DFT results

compound; space group; theory; remark; net magnetic moment μ [μ_B/atom]; expt.
HfGe₂O₆; C2/c; r2SCAN+rVV10; -; 0.00; -
Ta2Au; P42/mnm; r2SCAN meta-GGA; -; 0.00; -
CuIn₂Se₄; I4̄; r2SCAN meta-GGA; -; 0.00; -
NiTiTeO₆; P4₂nm; r2SCAN+U; -; 0.00; -
Sc₅Ga₂Bi₂; Cmce; DFT (PBEsol); -; 0.00; -
CdGe₂I₆; P3̄1m; HSE06+D3; -; 0.00; -
D024 TiPt3; P63/mmc; r2SCAN meta-GGA; -; 0.00; -
DyGa₃; R3̄m; r2SCAN meta-GGA; 4f moments left out; 0.00; -
olivine-type lithium cobalt arsenate; -; r2SCAN+U; -; 0.00; -
Heusler Co₂TiGe; -; r2SCAN meta-GGA; -; 0.50; net moment 0.497 μB/atom (roughly, at 2 K, by SQUID magnetometry, on a polycrystal)
CuGeAsTe; Pca2₁; r2SCAN meta-GGA; -; 0.00; -
AlGeP; P3m1; HSE06 hybrid DFT; -; 0.00; -
K2Ba2O3; C2/m; r2SCAN meta-GGA; -; 0.00; -
La3Ni4As4; Immm; r2SCAN meta-GGA; -; 0.00; -
Rh2ZrSi; Pnma; r2SCAN meta-GGA; -; 0.00; -
Fe5B2; C2/c; r2SCAN meta-GGA; -; 1.66; -
Y₇Ni₂Te₂; Imm2; r2SCAN meta-GGA; the magnetic order is undecided; 0.08; -
Nd₂Rh₃Pb₅; Cmc2₁; r2SCAN meta-GGA; 4f moments left out; 0.00; -
Zn5Se4S; R3m; r2SCAN+rVV10; -; 0.00; -
copper zinc silicon sulfide; Pmn2₁; HSEsol; -; 0.00; -
MgZn₄O₅; Cmc2₁; r2SCAN meta-GGA; -; 0.00; -
ScZr₂Te₄; C2/m; r2SCAN+rVV10; -; 0.00; -
YSAG (yttrium scandium aluminum garnet); -; r2SCAN+rVV10; -; 0.00; -
BeCdSi₂P₄; I4̄; r2SCANh; -; 0.00; -
Ti₃PtN; Cmcm; r2SCAN meta-GGA; -; 0.00; -
YIn₃S₆; P2₁/m; r2SCAN+rVV10; -; 0.00; -
La4P2Cl3; P-3m1; vdW-DF-cx; -; 0.00; -
NaTa₃O₈; P2₁/c; r2SCAN meta-GGA; -; 0.00; -
Y₂CuGe₄O₁₂; P1̄; r2SCAN meta-GGA; the magnetic order is undecided; 0.05; -
Ca₃SnTe₄; P4/mmm; r2SCAN meta-GGA; -; 0.00; -
Ag₂HgSiTe₄; I4̄; HSEsol; -; 0.00; -
Y₁₀Ge₃Bi₃; P6̄2m; r2SCAN meta-GGA; the magnetic order is undecided; 0.00; -